With DFT-r2SCAN, we obtain for wurtzite-derived Mg2SbN3 [Cmc2_1] a formation enthalpy of -0.5 eV per atom.
Calculations on V2O5 [C2/m] with r²SCAN+rVV10 yield a formation enthalpy of -2.5 eV per atom. When V2O5 (Pmmn) is measured, the formation enthalpy is -1551 kJ/mol (powder, 298 K, standard enthalpy quoted from the CRC Handbook).